Calculated properties

* orthorhombic FePdB₂ in Pmc2₁: DFT (PBEsol) (remark: doubtful) density of states within about 0.2 eV of the Fermi energy 0.301 states/eV per atom
* orthorhombic ordered Mg₀.₅Zn₀.₅F₂ in Cmmm, shear strain of +3% between the [010] and [001] directions: DFT (PBE) lowest ω_opt(Γ) (< 0 if imaginary) 78.36 1/cm, mean electronic dielectric constant ε∞ 2.219
* rhombohedral diantimony tritelluride in R3̄m, biaxial ε∥ = -1%, (0001) plane: optB88-vdW (remark: without LO-TO splitting) highest phonon wavenumber at q = 0 (without LO–TO splitting) 161 1/cm; vs measured: unstrained Sb2Te3 (rhombohedral, R-3m): highest zone-centre phonon 165 cm⁻¹ (Raman spectroscopy)
* tetragonal tungstia in P4̄2₁m: HSE06@PBE calculated electronic band gap 2.83 eV; vs measured: WO3 (P21/c): band gap 2.6 eV (n-type)
* NaLaZr2O6 in P4/mmm: MACE-MPA-0+D3(BJ) (machine-learned potential) volume 14.1 Å^3/atom
* rhombohedral MnCo₃PbGa₃ in R3: DFT (PBEsol) magnetic moment 0.64 μB/atom
* cubic Sc₂CoZrO₆ in Fm3̄m: DFT (PBE) (remark: doubtful) density of states within about 0.2 eV of the Fermi energy 0.482 states/eV per atom, spin polarization ratio near the Fermi energy 39.49 %
* CoPtPdNi in Pm, -0.5% biaxial strain in the (001) plane: DFT (PBEsol) longest center-to-vertex distance in the Ni coordination polyhedron 2.720 Å, strain along the (001) plane normal 0.601 %
* trigonal InAl₂N₃ in P3m1, in the GaAl₂N₃ lattice: MACE-MPA-0 (machine-learned potential) polycrystalline shear modulus in the Voigt-Reuss-Hill approximation 65.67 GPa, polycrystalline Young's modulus (Hill) 181.0 GPa, elastic constant C11 357.1 GPa, elastic constant C12 193.2 GPa, elastic constant C13 163.3 GPa, elastic constant C33 491.4 GPa
* InGaZnO4 in R3m, -0.75% uniaxial strain along [1-100]: DFT (PBE) mean transverse normal strain 0.258 %
* tetragonal Sr₂ZrNbO₆ in P4/mmm, 4 GPa: DFT-LDA density of states within about 0.2 eV of the Fermi energy 0.193 states/eV per atom
* Cu2CrGeO5 in P4/nmm: DFT (r2SCAN) magnetic moment 0.22 μB/atom
* rhombohedral ZrRuN₂ in R3̄m: WC calculated smallest valence-to-conduction band gap at the same k-point 0.711 eV
* trigonal HfSSe in P3m1, +1.5% biaxial (0001) strain at constant perpendicular cell length: vdW-DF calculated smallest valence-to-conduction band gap at the same k-point 1.683 eV
* monoclinic Pb₆OTe₅ in C2/m, biaxial ε∥ = -2.4%, (001) plane: DFT (PBE) cell parameter a 22.94 Å, lattice constant b 4.445 Å, unit-cell edge length c 7.963 Å, crystallographic density Dx 8.203 g/cm3, average nearest-neighbour interatomic distance 2.941 Å, shortest center-to-vertex distance in the O coordination polyhedron 2.359 Å
* orthorhombic Ag₆AlSb in Pmm2, under uniaxial strain of +2% in the [010] direction: PET-OMAD-S (machine-learned potential) volume 17.5 Å^3/atom
* SbTaC2 in P63mc: r2SCAN+rVV10 calculated electronic band gap 0.00 eV
* tetragonal YIn₄N₅ in I4/m, biaxial ε∥ = -0.75%, (001) plane: DFT-LDA average electron effective mass 0.11 m0
* PtCuAl in P3m1: MACE-MPA-0 (machine-learned potential) volume 14.3 Å^3/atom
* monoclinic HfTaC₂ in Pm: PET-MAD-S 1.6 (machine-learned potential) (remark: without LO-TO splitting) highest phonon wavenumber at q = 0 (without LO–TO splitting) 646 1/cm
* trigonal Mg₂ZnO₃ in P3̄m1, biaxial ε∥ = -1%, (0001) plane: GW (G0W0 from PBE) calculated smallest valence-to-conduction band gap at the same k-point 5.740 eV
* cubic perovskite barium zirconium oxide: AM05 calculated electronic band gap 3.05 eV; vs measured: band gap 5.3 eV (cubic perovskite)
* monoclinic NbPtSe₄ in P2/m: rVV10 E_form -0.44 eV atom⁻¹
* orthorhombic ordered Zr₀.₅Ti₀.₅Si₂ in F222, biaxial ε∥ = -0.8%, (010) plane: DFT (PBE) density of states within about 0.2 eV of the Fermi energy 0.353 states/eV per atom, E(ε) − E(0) 2.521 meV/atom, mean in-plane normal stress in the tension-positive convention -3.321 GPa